DFT results

When GeO2 (rutile, P42/mnm) is measured, the band gap is 4.68 eV. At the DFT (LDA) level, GeO2 (space group I41/amd) shows a calculated direct gap Eg,dir of 3.252 eV.

Experimentally, unstrained MoTe2 (P63/mmc) has a smallest direct gap of 1.06 eV (spectroscopic ellipsometry). At the HSE06@PBE level, 2H-MoTe2 (biaxially strained by +4.5% in the (0001) plane) shows a calculated direct gap Eg,dir of 1.184 eV.